Calculated properties

In experiments on unstrained LaScO3 (Pnma), the volume is 13.31 Å³/atom (diffraction). When monoclinic LaScO3 [C2/m] (-1% biaxial strain in the (100) plane) is calculated with DFT (PBEsol), the volume per atom is 16 Å³/atom.
We ran MACE-MPA-0 (machine-learned potential) on MnNi6Al [P4/mmm] and found that its volume per atom is 11 Å³/atom.
Experimentally, unstrained Gd2O3 (Ia-3) has a volume of 15.70 Å³/atom (diffraction). When hexagonal Gd2O3 [P-3m1] (-2% uniaxial strain along [11-20]) is calculated with MACE-MPA-0+D3(BJ) (machine-learned potential), the volume per atom is 14 Å³/atom.
When cubic SrCaSn2O6 [Fm-3m] (at 5 GPa) is calculated with DFT (PBEsol), the volume per atom is 13 Å³/atom.